Simulation summary

Compound; Symmetry; System; Theory; Remark; Result; experiment
orthorhombic MgLa2; #63; -; GGA-PBEsol; -; electronic density of states near the Fermi level (within about 0.2 eV) 1.107 states/eV per atom; -
NaTaOCl4; C2; -2.4% biaxial strain in the (100) plane, other dimensions held; DD-RSH-CAM; -; computed minimum direct band gap 5.178 eV; -
tetragonal Cu5SbTe2; #139; -; DFT-LDA; -; atomic volume 18.0 Å^3/atom; -
hexagonal ScInS2; #194; -; HSE03; -; "computed minimum direct band gap 2.067 eV; total energy with respect to the R3m structure -13.38 meV/atom"; -
LaSn2Sb; P4/mmm; -; HSE; -; heat of formation -0.61 eV atom⁻¹; -
hexagonal hydrogen; #194; -; r2SCAN+D3(BJ); without LO-TO splitting; highest Γ-point phonon frequency 4429 cm^-1; -
FeAuBi3; P21/m; -; HSE; doubtful; electronic density of states near the Fermi level (within about 0.2 eV) 0.329 states/eV per atom; -
Ca2AuMg; P4/mmm; -; r²SCAN; -; heat of formation -0.38 eV atom⁻¹; -
tetragonal LaPdBi2; #129; -; HSE; -; atomic volume 27.3 Å^3/atom; -
tetragonal TaCu5Al4; #123; on the lattice of TaRu5Al4; HSEsol; -; electronic density of states near the Fermi level (within about 0.2 eV) 0.207 states/eV per atom; -
tetragonal Sc2CoAl8; #123; -; SCAN; -; heat of formation -0.49 eV atom⁻¹; -
tetragonal AuBiOTe; #129; -; GGA-PBEsol; -; lowest Γ-point phonon frequency excluding acoustic modes (imaginary reported as negative) -31.37 cm^-1; -
tetragonal ordered In0.5Ga0.5N; #115; at 10 GPa; r²SCAN; -; atomic volume 12.7 Å^3/atom; -
L10 IrMn; -; +2.25% uniaxial strain along [001]; SCAN; -; net spin moment 0.00 μB/atom; -
chalcopyrite magnesium silicon nitride; -; -; HSE; -; heat of formation -1.22 eV atom⁻¹; -
tetragonal LaCuMnGe2; #119; -; r²SCAN; -; heat of formation -0.61 eV atom⁻¹; -
rhombohedral BaSrPtSi; #160; on the lattice of BaSrPtGe; r²SCAN; doubtful: two programs disagree under PBEsol; "Drude plasma frequency for light polarized along c 0.538 eV; (ρλ)_c 327.1 10⁻¹⁶ Ω m²"; -
cubic Cs2KLuCl6; #225; -; HSE; -; computed VBM–CBM gap 6.47 eV; -
rhombohedral Y2In2AlN5; #166; -; SCAN; -; computed minimum direct band gap 2.059 eV; -
tetragonal ZrV2N3; #123; on the lattice of ZrTi2N3; GGA-PBEsol; -; computed VBM–CBM gap 0.00 eV; -
tetragonal indium niobate; #119; -; MACE-MPA-0+D3(BJ) (machine-learned potential); -; heat of formation -2.27 eV atom⁻¹; -
orthorhombic sodium tetrahydrogallate; #63; -; GAM; -; computed minimum direct band gap 4.758 eV; -
trigonal MgZn2F6; #162; at 8 GPa; r²SCAN; doubtful: two programs disagree under PBEsol; birefringence (ne − no) -0.041; -
tetragonal Li5Cu3; #123; on the lattice of Au5Cu3; HSE; -; electronic density of states near the Fermi level (within about 0.2 eV) 0.319 states/eV per atom; -
orthorhombic HfTaAl2; #65; -; r²SCAN; -; atomic volume 17.5 Å^3/atom; -
rhombohedral BaCu2Al; #166; +2.25% uniaxial strain along [0001]; HSE; without LO-TO splitting; highest Γ-point phonon frequency 295 cm^-1; -
CdBeSSe; P3m1; -; r²SCAN; -; reciprocal of the direction-averaged inverse hole effective mass 0.534 m0; -
tetragonal ordered Ba0.5Ca0.5WO4; #82; -; PET-OMAD-S (machine-learned potential); -; "transverse wave speed cT in a polycrystalline solid 2.064 km s⁻¹; ΘD (elastic) 281.1 K"; -
rhombohedral silver(I) nitrate; #167; -; HSE; -; atomic volume 13.9 Å^3/atom; AgNO3 (Pbca): volume 12.97 Å³/atom (diffraction)
orthorhombic NbPd2; #63; -; MACE-MPA-0 (machine-learned potential); -; atomic volume 16.4 Å^3/atom; -
orthorhombic ordered Cs0.5Na0.5MgSb0.5As0.5; #44; -; r2SCAN+rVV10; -; reciprocal of the direction-averaged inverse hole effective mass 0.569 m0; -
rhombohedral ordered In0.4Al0.6P0.4Sb0.6; #160; at 0.5 GPa; HSE; -; computed minimum direct band gap 0.491 eV; -